Calculated properties

compound; space group; functional; result; measured
AlB2-type ThSi2; -; BEEF-vdW; "lattice parameter along the a axis 4.116 Å; c 4.166 Å"; a = 4.136, c = 4.126 Å (AlB2 type, low-temperature form)
W; Im-3m; HSE06+D3; lattice parameter along the a axis 3.130 Å; a = 3.15 Å (bcc, 298 K)
C16 Zr2Ni; I4/mcm; RPBE; "lattice parameter along the a axis 6.550 Å; c 5.292 Å"; a = 6.483, c = 5.267 Å (CuAl2 (C16) type, 298 K)
alpha-Mg3Bi2; P-3m1; vdW-DF3-opt2; "lattice parameter along the a axis 4.672 Å; c 7.417 Å"; a = 4.666, c = 7.401 Å (D5_2 (La2O3 type))
cubic Laves phase Ir2Ho; -; r²SCANh; lattice parameter along the a axis 7.489 Å; a = 7.503 Å (diffraction)
AuRbI3; #12; rVV10; "lattice parameter along the a axis 13.252 Å; b lattice parameter 7.966 Å; c 8.770 Å; angle β between lattice vectors a and c 118.00 degrees"; a = 13.447, b = 7.873, c = 8.767 Å (single crystal, 200 K, single-crystal X-ray diffraction, on the paper's own axes)
Nb2CuTl3Se12; #14; PBEsol; "lattice parameter along the a axis 9.537 Å; b lattice parameter 13.186 Å; c 16.735 Å"; -
SrN6; #70; RPBE; "lattice parameter along the a axis 6.253 Å; b lattice parameter 11.849 Å; c 12.629 Å"; a = 6.12, b = 11.546, c = 11.826 Å (single crystal, single-crystal X-ray diffraction, on the paper's own axes)
Co2B; #140; r2SCAN; "lattice parameter along the a axis 4.917 Å; c 4.262 Å"; a = 5.014, c = 4.215 Å
K2Au2SnS4; P-1; HSE06+D3; "lattice parameter along the a axis 7.162 Å; b lattice parameter 8.022 Å; c 8.989 Å; lattice angle α 72.26 degrees; angle β between lattice vectors a and c 82.48 degrees; angle between the a and b axes 68.96 degrees"; -
Nb4Ba5O15; #164; SCAN; "lattice parameter along the a axis 5.804 Å; c 11.794 Å"; a = 5.788, c = 11.778 Å (5H)
ordoñezite (ZnSb2O6); -; PBE+D3; "lattice parameter along the a axis 4.713 Å; c 9.387 Å"; a = 4.67, c = 9.24 Å (ordoñezite)
FeB-type PtY; #62; MS2; "lattice parameter along the a axis 7.034 Å; b lattice parameter 4.473 Å; c 5.542 Å"; -
filled skutterudite Ru4CeP12; -; optB86b-vdW; lattice parameter along the a axis 8.069 Å; a = 8.038 Å (filled skutterudite)
Ni3La4O10; #64; B3LYP; "lattice parameter along the a axis 5.461 Å; b lattice parameter 28.259 Å; c 5.579 Å"; a = 5.413, b = 27.96, c = 5.462 Å (diffraction, on the paper's own axes)
FeSi-type MnSi; -; PBE0; lattice parameter along the a axis 4.720 Å; a = 4.56 Å (cubic)
Au2Ho; #139; RPBE; "lattice parameter along the a axis 3.773 Å; c 9.116 Å"; a = 3.677, c = 8.942 Å (diffraction)
orthorhombic Mo2C; -; r²SCANh; "lattice parameter along the a axis 4.711 Å; b lattice parameter 6.022 Å; c 5.195 Å"; a = 4.731 Å (powder XRD, on the paper's own axes)
Sn2ZnSr2OS6; #113; PBEsol; "lattice parameter along the a axis 9.626 Å; c 6.277 Å"; a = 9.664, c = 6.33 Å (tetragonal)
antifluorite Li2Te; -; PBEsol; lattice parameter along the a axis 6.458 Å; a = 6.504 Å (antifluorite)
Heusler SnTiCo2; #225; vdW-DF2; lattice parameter along the a axis 6.225 Å; a = 6.07 Å (L2_1 full Heusler)
Heusler SnMnNi2; -; r2SCAN; lattice parameter along the a axis 6.027 Å; a = 6.06 Å (diffraction)
MoPt2-type VPt2; Immm; r²SCAN-L; "lattice parameter along the a axis 2.746 Å; b lattice parameter 3.802 Å; c 8.451 Å"; a = 2.73, b = 3.8, c = 8.323 Å (diffraction, on the paper's own axes)
ThCr2Si2-type Pd2LaAs2; -; LAK; "lattice parameter along the a axis 4.381 Å; c 10.683 Å"; -
Mo; Im-3m; B3LYP; lattice parameter along the a axis 3.174 Å; a = 3.147 Å (powder, 298 K, X-ray diffraction)
NaCl-type RbI; -; rVV10; lattice parameter along the a axis 7.306 Å; a = 7.34 Å (rock-salt, 298 K, powder X-ray diffraction)
SnBaS2; #14; r²SCAN+D4; "lattice parameter along the a axis 6.116 Å; b lattice parameter 12.219 Å; c 6.281 Å; angle β between lattice vectors a and c 96.82 degrees"; a = 6.092, b = 12.162, c = 6.246 Å (monoclinic, P21/c setting, powder XRD, on the paper's own axes)
Er2Ba3P4S16; #60; r²SCAN+D3; "lattice parameter along the a axis 19.066 Å; b lattice parameter 10.220 Å; c 12.553 Å"; a = 19.078, b = 10.241, c = 12.568 Å (293 K, diffraction, on the paper's own axes)
epsilon-TeI4; -; r²SCAN+D4; "lattice parameter along the a axis 17.071 Å; c 11.907 Å"; a = 16.12, c = 11.2 Å (tetragonal, X-ray diffraction)
Fe2BP3O12; #176; r2SCAN; "lattice parameter along the a axis 8.035 Å; c 7.431 Å"; a = 8.031, c = 7.409 Å (hexagonal)
AuCdCsS2; #67; r²SCAN0; "lattice parameter along the a axis 6.670 Å; b lattice parameter 14.114 Å; c 6.101 Å"; a = 6.583, b = 14.055, c = 6.037 Å (diffraction, on the paper's own axes)
full-Heusler AlVMn2; -; PBEsol; lattice parameter along the a axis 5.743 Å; a = 5.897 Å (L2_1)